Crystal; Symmetry; Functional; Enthalpy of formation [eV/atom]; lab value
orthorhombic BaLaCuTe3; Pnma, #62; HSEsol; -1.5; -
monoclinic Ca4Ni2RuC5; C2, #5; DFT (r2SCAN); -0.2; -
orthorhombic Ni2Se; Cmcm, #63; DFT (r2SCAN); -0.2; -
monoclinic Li4Ba3Sn8; C2/m, #12; DFT (r2SCAN); -0.6; -
monoclinic CaSc2Te4; C2/m, #12; r2SCAN+rVV10; -1.6; -
cubic Ni7Ge; Fm-3m, #225; DFT-PBEsol; -0.1; -
monoclinic LiV(HAsO4)(AsO4); Pc, #7; r2SCAN+U; -1.7; -
Cu2GeTe3; Imm2; r2SCAN+rVV10; -0.1; Cu2GeTe3 (phase not stated): formation enthalpy -92 kJ/mol (298 K, EMF)
γ-TeO2; -; hybrid DFT (HSE06); -0.9; TeO2 (P41212): formation enthalpy -77.1 kcal/mol (298 K)
Ca2AuN; Cmcm; DFT (r2SCAN); -0.9; -
cubic RuZn6; Fm-3m, #225; DFT (r2SCAN); -0.2; -
β-InSe; P6_3/mmc, #194; rev-vdW-DF2; -0.5; InSe (phase not stated): formation enthalpy -0.6115 eV/atom (powder, 298.15 K, uncertainty 13 kJ/mol, auxiliary data not documented, oxygen combustion calorimetry)
hexagonal Na2Se2; P6_3/mmc, #194; DFT (r2SCAN); -1.0; formation enthalpy -193.9 kJ/mol for NaSe (reaction calorimetry in liquid ammonia)
triclinic Ag5Au4Zn2; P-1, #2; DFT (r2SCAN); -0.1; -
trigonal AgVTeO6; P-31c, #163; r2SCAN+U; -1.4; -
monoclinic CuCd2InS4; Cm, #8; hybrid DFT (HSE06); -0.7; -
orthorhombic Pb4BiFeTi4O15; Cmm2, #35; r2SCAN+U; -2.3; -
monoclinic SrCa3Cu; P2_1/m, #11; DFT (r2SCAN); 0.0; -
orthorhombic ZrFeCo; Imma, #74; DFT (r2SCAN); -0.2; -
triclinic MgAl2Ge2O8; P-1, #2; r2SCAN+rVV10; -2.6; -
cubic Ca3Ge3V2O12; Ia-3d, #230; DFT (r2SCAN); -2.6; -
orthorhombic Fe3Pt4Ga; Pmmm, #47; DFT (r2SCAN); -0.4; -
tetragonal PdAu4In2; I4/mmm, #139; DFT (r2SCAN); -0.2; -
Cu3SbTe4; I-42m; DFT (r2SCAN); -0.1; -
columbite-type NiV2O6; Pbcn, #60; r2SCAN+U; -2.1; -
SrSn3S4; P4/mmm; r2SCAN+rVV10; -0.9; -
hexagonal Hf4C3Sb; P6_3/mmc, #194; r2SCAN+rVV10; -1.0; -
orthorhombic HfZrC; Imma, #74; DFT (r2SCAN); -0.8; -
CaRu6P4; P-6m2; DFT (r2SCAN); -0.7; -
monoclinic InSe2; P2_1/c, #14; r2SCAN+rVV10; -0.5; -
thortveitite-type In2Ge2O7; C2/m, #12; r2SCANh; -1.9; -
monoclinic Ga4SnO8; C2/m, #12; DFT (r2SCAN); -2.0; -